According to GGA-PBE, Cs₂HfS₃ (space group C2/m) has a ρ of 3.82 g/cc, a formation energy with respect to competing phases of 68 meV atom⁻¹ and an E_coh of 4.30 eV atom⁻¹.
At the r²SCAN level, LiYTeSe (space group R3m) shows a volume of 26.0 Å³/atom.
At the r²SCAN level, TiTaN3 (space group Pnma) shows a ρ of 8.41 g/cc and an E_coh of 6.67 eV atom⁻¹.
At the a Pourbaix diagram (r2SCAN+rVV10, with tabulated energies of ions and oxides) level, HgIn2Se4 (space group P3m1) shows a maximum fraction of atoms other than O and H dissolved or released as gas at pH 1 between −0.7 and 0.7 V of 86 %, a volume of oxygen-bearing solid products relative to the original volume at the maximum Pourbaix decomposition energy (pH 1, −0.7 to 0.7 V) of 0.0 and a max. ΔG_pbx (pH 1, −0.7 to 0.7 V) of 0.66 eV atom⁻¹.